Q: What does LDA+U give for C2H4N2NiS4 (space group P21/c)?
A: The electron effective mass m* is 4.08 m₀.

Q: What does r2SCAN give for W2RuCo5 (space group Amm2) (+3% uniaxial deformation along [010])?
A: The cell parameter a is 4.083 angstrom, the cell length b is 5.299 angstrom, the length of lattice vector c is 8.826 angstrom, the density is 13.28 g/cm^3, the mean nearest-neighbour (NN) spacing is 2.501 angstrom and the shortest W nearest-neighbour distance is 2.497 angstrom.

Q: What does TM give for scheelite-type YVO4 (space group I41/a) (remark: doubtful)?
A: The electron effective mass m* is 3.06 m₀.

Task: estimate the PET-OMat-S (machine-learned potential) result for CsHg4Bi3 (space group P4/mmm).
Answer: Voigt–Reuss–Hill shear modulus 8.50 GPa, Young's modulus E in the Hill approximation 23.35 GPa, elastic stiffness c11 44.96 GPa, elastic stiffness c12 22.04 GPa, elastic stiffness c13 25.69 GPa and elastic stiffness c33 42.23 GPa

Task: estimate the DSH result for NaCrSe2 (space group P-3m1) (1.5 GPa).
Answer: magnetic moment 0.75 μB/atom
Experimentally, NaCrSe2 (R-3m) at ambient pressure has a saturation moment per atom of 0.75 μB (single crystal, in a saturating field, 2 K, SQUID magnetometry).

Task: estimate the r2SCAN result for MnP-type WP (under +3.6% shear between [001] and [100]).
Answer: mean nearest-neighbour (NN) spacing 2.450 angstrom, shortest W nearest-neighbour distance 2.424 angstrom and maximum distance from W to its first-shell neighbors 2.588 angstrom

Task: estimate the revTPSS result for rock-salt HfN (space group Fm-3m).
Answer: average volume per atom 11.5 Å^3/atom
As measured, it has a volume of 11.53 Å³/atom (diffraction).

Q: What does r2SCAN give for InGaAs2 (space group R-3m) ((11-20)-plane biaxial strain: -0.75%)?
A: The near-Fermi-level density of states (DOS, window half-width ≈ 0.2 eV) is 0.521 states/eV per atom, the average electron speed at the Fermi level is 7.664 10⁵ m/s, the strain energy is 0.850 meV/atom and the average in-plane normal stress (+ tensile, − compressive) is -0.858 GPa.

Q: What does mBEEF give for Sr2RuMnO6 (space group I4/m) (remark: not the ground state; doubtful: the run may have ended in a false, metastable or unconverged electronic or spin state)?
A: The near-Fermi-level density of states (DOS, window half-width ≈ 0.4 eV) is 0.508 states/eV per atom and the spin polarization near the Fermi level is 18.80 %.

Task: estimate the HISS result for hexagonal WC (space group P-6m2).
Answer: calculated band gap 0.00 eV
In the lab, it shows a band gap of 0 eV (a metal, no gap).

Task: estimate the GAM result for MgBe2Zn2S5 (space group R3m) (-3% biaxial strain in (10-10), no Poisson relaxation).
Answer: m_h* (harmonic average over directions) 0.635 m₀, strain energy 20.05 meV/atom and average in-plane normal stress (+ tensile, − compressive) -5.928 GPa

Q: What does PBEsol give for HgB2GeO6 (space group R-3) ((11-20)-plane biaxial strain: -1.5%)?
A: The calculated band gap is 2.19 eV.

Task: estimate the PBEsol result for SrAg4Ge3 (space group P4/mmm) (lattice parameters set to SrZn4Ge3 values).
Answer: incompressibility 108 GPa

Task: estimate the LDA result for MnFe3 (space group Pmma) (remark: doubtful: it includes the strain energy of another functional's geometry).
Answer: formation energy per atom 0.06 eV per atom

Task: estimate the r2SCAN+rVV10 result for Sn2Se3Te (space group P-6m2).
Answer: density 6.365 g/cm^3, mean nearest-neighbour (NN) spacing 2.866 angstrom, cell parameter a 3.892 angstrom, length of lattice vector c 23.94 angstrom and mean Sn-site bond distance (CN = 6) 2.873 angstrom

Q: What does Stillinger-Weber (force field) give for Hg3S2Te (space group Cc) (P1 ordered phase)?
A: The Voigt–Reuss–Hill shear modulus is 18.97 GPa, the Young's modulus E in the Hill approximation is 51.24 GPa, the max. Γ phonon freq. (computed cell) is 341.4 cm-1, the total energy with respect to the Imm2-ordered phase is 0.679 meV/atom, the Poisson's ratio (Hill) is 0.351 and the longitudinal sound velocity v_l (polycrystalline) is 3.224 km s⁻¹.

Task: estimate the OFR2 result for In3AlP4 (space group R-3m) (+3% uniaxial strain along [0001]).
Answer: calculated band gap 0.00 eV
In experiments on In3AlP4 (alloy, P63mc), the band gap is 2.05 eV (nanostructure, 300 K, cathodoluminescence).

Task: estimate the r2SCAN+D3(BJ) result for V2Pt2S6TeSe (space group P1) (spin-unpolarized).
Answer: cell parameter a 6.748 angstrom, cell length b 6.745 angstrom, length of lattice vector c 6.835 angstrom, density 6.329 g/cm^3 and mean nearest-neighbour (NN) spacing 2.348 angstrom

Q: What does LDA give for Mn3Ge (space group Pm-3m) (+1.5% uniaxial deformation along [001])?
A: The magnetic moment is 1.18 μB/atom.
In experiments on unstrained Mn3Ge (D0_22, I4/mmm), the saturation moment per atom is 0.23 μB (298 K, composition Mn3.4Ge).

Q: What does r2SCAN give for Cd6S5Se (space group R3m)?
A: The m_h* (harmonic average over directions) is 0.433 m₀.

Task: estimate the r2SCAN result for Mg4PdZn2 (space group R-3m).
Answer: average volume per atom 18.5 Å^3/atom

Q: What does r2SCAN give for HfZrTaO6 (space group I4mm)?
A: The density is 9.487 g/cm^3, the mean nearest-neighbour (NN) spacing is 2.164 angstrom, the cell parameter a is 3.572 angstrom, the length of lattice vector c is 15.00 angstrom and the mean Ta-site bond distance (CN = 8) is 2.153 angstrom.

Q: What does SCAN+rVV10 give for NaBaAgHfS4 (space group I-4)?
A: The calculated minimum direct energy gap is 2.276 eV.

Q: What does r2SCAN give for Sc2MoS (space group R-3m) (remark: doubtful: the cell is unstable against strain in DFT)?
A: The Voigt–Reuss–Hill shear modulus is 26.71 GPa, the Young's modulus E in the Hill approximation is 73.69 GPa, the elastic stiffness c11 is 148.7 GPa, the elastic stiffness c12 is 91.27 GPa, the elastic stiffness c13 is 62.74 GPa and the elastic stiffness c33 is 186.8 GPa.

Q: What does LDA give for 1T-PdSe2 (+1.2% uniaxial deformation along [0001])?
A: The average volume per atom is 18.8 Å^3/atom.
Measurements on unstrained PdSe2 (Pbca) find a volume of 21.20 Å³/atom (diffraction).

Q: What does MACE-MPA-0 (machine-learned potential) give for Sc2AsBi (space group P4/mmm)?
A: The average volume per atom is 24.1 Å^3/atom.

Task: estimate the RPA@r2SCAN result for AsSb (space group P63/mmc).
Answer: formation energy per atom 0.18 eV per atom

Q: What does PBEsol give for In3Al3As4Bi2 (space group Cm)?
A: The formation energy per atom is -0.12 eV per atom.

Q: What does r2SCAN give for Hf3ZrPd4Ge4 (space group Cm) (-0.5% uniaxial strain along [100])?
A: The calculated band gap is 0.00 eV.

Q: What does LDA give for CdGaSbTe (space group R3m) (remark: doubtful: it includes the strain energy of another functional's geometry)?
A: The formation energy per atom is -0.21 eV per atom.

Q: What does MACE-MPA-0+D3(BJ) (machine-learned potential) give for GdAsO4 (space group I41/a)?
A: The formation energy per atom is -2.58 eV per atom.

Q: What does r2SCAN give for rock-salt CdTe (space group Fm-3m) ((110)-plane biaxial strain: +0.75%)?
A: The average volume per atom is 28.4 Å^3/atom.
In the lab, unstrained CdTe (F-43m) shows a volume of 34.01 Å³/atom (diffraction).